Computed values

Y3IrGe2 in Cmcm
functional: DFT-r2SCAN
net spin moment: 0.00 μB/atom

orthorhombic Y4PtS2 in Cmcm, orthorhombic, (011) surface plane
functional: DFT-r2SCAN
E_vac − E_F: 2.73 eV

hexagonal KCuTe in P63/mmc, hexagonal
functional: the study of doping limits (r2SCAN+rVV10, against HSE06's band edges)
lowest Fermi level attainable by p-type doping, referenced to the VBM: -1.38 eV
depth of the n-type pinning level below the bottom of the conduction band: 1.26 eV

orthorhombic Sr3B2N4 in Cmmm, orthorhombic
functional: DFT-r2SCAN
formation energy from the elements: -1.27 eV per atom

NaCaAu2As2 in P-3m1
functional: DFT-r2SCAN
K_0: 50 GPa

trigonal Zr8Ge2C7 in P-3m1, trigonal, (0001) surface plane
functional: DFT-r2SCAN
E_surf: 0.93 J/m^2

Mo2Pd in C2/m
functional: DFT-r2SCAN
cell volume per atom: 15.4 Å3/atom

orthorhombic Sc8ThGe2S8 in Cmcm, orthorhombic, (130) surface plane
functional: DFT-r2SCAN
E_surf: 0.74 J/m^2

La3SnSb4S12 in P1
functional: r2SCAN+rVV10
shear modulus G: 21 GPa
Young's modulus E: 52 GPa

NaTaN2 in Fd-3m
functional: DFT-r2SCAN
K_0: 183 GPa

SrLaTiN3 in C2/c
functional: DFT-r2SCAN
net spin moment: 0.00 μB/atom

orthorhombic cerium monosilicide in Cmcm, orthorhombic
functional: DFT-r2SCAN
remark: the magnetic order is undecided
net spin moment: 0.58 μB/atom
expt.: CeSi (orthorhombic FeB-type, Pnma): saturation moment per atom 0.875 μB (single crystal)